Compound  Symmetry  System  observed  Functional  Remark  Result
rutile TiO2  P4_2/mnm  -  volume = 10.40 Å³/atom (diffraction)  GGA-PBEsol  -  atomic volume 10.4 Å³/atom
6H-SiC  P6_3mc  started as P63mc (form 2)  -  PET-OMAD-S (machine-learned potential)  -  energy difference ΔE with respect to the R3m phase -0.63 meV/atom
ordered SnS0.125Se0.5Te0.375  Pm  on the lattice of Ge8SSe4Te3  -  HSE  -  calculated Eg 0.00 eV
TaVO5  Pnma  -2.4% biaxial strain in the (001) plane  -  GGA-PBEsol  doubtful  orientationally averaged effective hole mass (harmonic average) 1.848 m₀
PdAu  R-3m  -0.5% biaxial strain in the (0001) plane  -  vdW-DF-cx  -  atomic volume 15.9 Å³/atom
2H-AgNiO2  P63/mmc  -  -  LDA  -  magnetic moment per atom 0.10 Bohr magnetons per atom
LiGaBr4  Cmmm  on the lattice of LiAlBr4  -  r²SCAN  -  orientationally averaged effective hole mass (harmonic average) 1.072 m₀
LiAgGa2O4  P3m1  -2.4% uniaxial strain along [0001]  -  PET-OMAD-S+D3(BJ) (machine-learned potential)  -  atomic volume 11.6 Å³/atom
ordered Hf0.5Zr0.25Ti0.25Si  Pm  +1.6% biaxial strain in the (010) plane  -  r²SCAN  -  d_max from Si to its first coordination shell 2.958 Å; εzz (z normal to the (010) plane) -1.193 %
Pb4HgSnSe6  P-3m1  -  -  GGA-PBE  -  atomic volume 28.6 Å³/atom
wurtzite BN  -  +3% biaxial strain in the (0001) plane, other dimensions held  -  GGA-PBE  -  elastic strain energy 32.43 meV/atom; average in-plane normal stress (+ tensile, − compressive) 27.47 GPa
Li4NH  I41/a  +2% biaxial strain in the (100) plane  -  revPBE+D3(BJ)  -  orientationally averaged effective hole mass (harmonic average) 2.387 m₀
PtNi3Al4  P4/mmm  -  -  MS2  doubtful: it includes the strain energy of another functional's geometry  ΔHf -0.69 eV atom⁻¹
anatase-type ZrO2  -  +0.5% uniaxial strain along [001]  unstrained ZrO2 (P21/c): volume = 11.70 Å³/atom (diffraction)  rigid-ion Morse (force field)  -  atomic volume 14.3 Å³/atom
ZnZr2NiIn  Cmmm  -  -  GGA-PBE  -  d_max from Zr to its first coordination shell 2.850 Å
ordered Sc0.6In0.4N  I4/mmm  -  -  LDA  -  orientationally averaged effective hole mass (harmonic average) 0.541 m₀